DFT results

| Formula | Space group | System | Method | Remark | Result | measured |
|---|---|---|---|---|---|---|
| ordered Sc0.6In0.4N | #139 | - | PBEsol | - | cell parameter a 3.213 Å; c-axis lattice parameter 22.80 Å; D_calc 6.133 g/cm³; mean NN distance 2.232 Å | - |
| Au2Co7Sn3 | #156 | - | PBEsol | doubtful | c-axis lattice parameter 11.28 Å; ⟨d_NN⟩ (Au site, 14-fold coordination) 3.047 Å | - |
| ordered Hf0.25Zr0.75O2 | #1 | - | MACE-MPA-0+D3(BJ) (machine-learned potential) | without LO-TO splitting | maximum zone-center phonon frequency (no LO-TO splitting) 708 cm^-1 | - |
| EuAg6In6 | Immm | - | PBE+U | - | average volume per atom 22.1 Å^3/atom | - |
| Ag2CuIn | #156 | - | MACE-MPA-0 (machine-learned potential) | - | ΔH_f 0.11 eV atom⁻¹ | - |
| rock-salt SrTe | Fm-3m | - | SevenNet-l3i5+D3(BJ) (machine-learned potential) | - | bulk modulus 37 GPa | bulk modulus = 39.5 GPa (powder) |
| CuSbTe2 (copper antimony ditelluride) | #160 | - | PBEsol | - | density of states within about 0.2 eV of the Fermi energy 0.444 states/eV per atom; mean magnitude of the group velocity on the Fermi surface 4.369 10⁵ m/s | - |
| Ni2Ge (dinickel germanide) | #194 | at 4.5 GPa | PBEsol | - | average volume per atom 11.2 Å^3/atom | - |